MgTiN2 in P3m1; r2SCAN (remark: doubtful); electron effective mass: 1.39 m_e
SnBi2HfO6 in R3; AM05; theoretical band gap: 1.56 eV
Ca2BiTaO6 in C2/m, no. 12; MACE-MPA-0 (machine-learned potential); volume: 14.4 Å³/atom
Sn2GeS6 in R-3, no. 148; r²SCAN+rVV10; electron effective mass: 0.42 m_e
CdSn4Se5 in I4/mmm, no. 139; PBEsol; volume: 25.6 Å³/atom
CaAg2C2O6 in P-3, no. 147; r²SCAN+rVV10; volume: 13.0 Å³/atom
CaGaAlSe3Te in P1, no. 1; LDA (remark: doubtful: it includes the strain energy of another functional's geometry); formation energy: -0.94 eV/atom
TiWPt2Al4 in Pmm2, no. 25, -3% (001) biaxial strain, out-of-plane dimension fixed; PET-MAD-S 1.6 (machine-learned potential); energy relative to the unstrained cell: 35.03 meV/atom; mean in-plane stress, positive in tension: -13.23 GPa
C28H20N2O2S2 in P21/c, no. 14, at a pressure of 1.5 GPa; r²SCAN+D3(BJ); lowest optical phonon at the zone centre (negative if imaginary): 38.40 cm⁻¹
ordered MgHf0.5Ti0.5N2 in P1, no. 1; HSE06 (remark: doubtful: the cells may differ in a second way, such as a distortion that only some of them made, so their differences needn't come from the stated change); theoretical band gap: 1.90 eV
ordered K0.25Rb0.75LiTe in P-1, no. 2; evGW0@r²SCAN; theoretical band gap: 3.88 eV
AsS in C2/c, no. 15, at a pressure of 4.5 GPa; r²SCAN0; theoretical smallest direct gap: 2.589 eV
Mn7Ga2O6 in C2/m, no. 12; PBEsol; density of states within about 0.4 eV of the Fermi level: 0.475 states/eV per atom; spin polarisation near the Fermi level: -24.25 %; largest spin moment on one atom: 3.143 μB
Li2PbGeSe4 in I-42m, no. 121; AM05; lowest optical phonon at the zone centre (negative if imaginary): 24.77 cm⁻¹
Ca2In3GaB4O14 in R3; SevenNet-0 (machine-learned potential); lowest optical phonon at the zone centre (negative if imaginary): -53.35 cm⁻¹
NaBaP in F-43m, no. 216; PBEsol; bulk modulus: 31 GPa
Sc2S2Te in Immm, no. 71; HSE06; theoretical band gap: 1.59 eV
ordered HgS0.25Se0.5Te0.25 in R3m, no. 160; r2SCAN; density: 7.700 g/cm³; mean distance to the nearest neighbour: 2.658 Å; lattice constant a: 4.401 Å; lattice constant c: 43.19 Å; mean distance from the Hg site to its 4 nearest neighbours: 2.700 Å
Ti2SiSbTe2 in P-4m2, no. 115; HSE06+D3(BJ); theoretical band gap: 0.00 eV
Cd3BeS2Te2 in Pm, no. 6; MACE-MPA-0 (machine-learned potential); shear modulus (Hill average): 16.61 GPa; Young's modulus (Hill average): 44.44 GPa; Poisson's ratio (Hill average): 0.338; longitudinal speed of sound in a polycrystal: 3.688 km/s; transverse speed of sound in a polycrystal: 1.824 km/s; elastic Debye temperature: 201.5 K
BaMo2O5 in C2/m; PBEsol; volume: 12.5 Å³/atom
ordered AgSn0.5Si0.5Te2 in Ama2, no. 40; r2SCAN (remark: doubtful: it includes the strain energy of another functional's geometry); formation energy: -0.02 eV/atom
n-butane (C4H10), at a pressure of 1 GPa; HSE06+D3; electron effective mass: 1.76 m_e
BaNaSeF in P4/nmm, no. 129; HSE06 (remark: doubtful: it includes the strain energy of another functional's geometry); formation energy: -2.52 eV/atom
InSb in Cmcm, no. 63, at a pressure of 4 GPa; r2SCAN; volume: 26.2 Å³/atom [observed: InSb (F-43m) at ambient pressure: volume = 33.85 Å³/atom (diffraction)]
MnGe in P213, no. 198, (111)-plane biaxial strain: -1%; SevenNet-0 (machine-learned potential); volume: 13.4 Å³/atom
Zr4CoSe8 in C2/m, no. 12; r2SCAN; formation energy: -1.42 eV/atom
ordered Na0.5K2.5P in P3m1, no. 156; HSE06; theoretical smallest direct gap: 0.865 eV
Gd2Pd6In in P-3m1, -0.75% uniaxial strain along [0001]; HSE06; magnetic moment: 1.60 μB/atom
RhSb2 in P21/c, no. 14, [100] axis strained uniaxially by -2.4%; PBEsol; energy relative to the unstrained cell: 5.529 meV/atom; uniaxial stress, positive in tension: -3.417 GPa
ordered In0.5Ga0.25Al0.25Sb in Amm2, no. 38, (001)-plane biaxial strain: +0.5%; MACE-MPA-0 (machine-learned potential); energy relative to the unstrained cell: 0.275 meV/atom; mean in-plane stress, positive in tension: 0.267 GPa
CuSeF in C2/m, no. 12; HSE06+D3(BJ) (remark: doubtful: it includes the strain energy of another functional's geometry); formation energy: -0.63 eV/atom